- 2H-WS2, -0.75% [11-20] uniaxial strain: rVV10 (remark: without LO-TO splitting) highest zone-center phonon 419 cm-1 [lab value: WS2 (P63/mmc): highest zone-centre phonon 438 cm⁻¹ (at 300 K, by infrared reflectance, on a pressed pellet)]
- GaAlSe3 [Cm]: MACE-MPA-0 (machine-learned potential) (remark: without LO-TO splitting) highest zone-center phonon 357 cm-1
- Mo3Ni [Pm-3m]: PBE (remark: without LO-TO splitting) highest zone-center phonon 256 cm-1
- ScMnNi4In2 [R-3m]: MACE-MPA-0 (machine-learned potential) (remark: without LO-TO splitting) highest zone-center phonon 215 cm-1
- NaSbTe2 [R-3m], uniaxial [0001] strain of +3.6%, laterally clamped: PBEsol (remark: without LO-TO splitting) highest zone-center phonon 163 cm-1
- Be2Ge [Fm-3m], biaxially strained by +0.75% in the (110) plane: PBEsol (remark: without LO-TO splitting) highest zone-center phonon 386 cm-1
- ordered Hf0.5Zr0.5O2 [I-4m2], +3% shear, axes [110] and [001]: r2SCAN (remark: without LO-TO splitting) highest zone-center phonon 637 cm-1
- Ge3Si3N8 [P-6], -1.2% biaxial strain in the (0001) plane: PBEsol (remark: without LO-TO splitting) highest zone-center phonon 1002 cm-1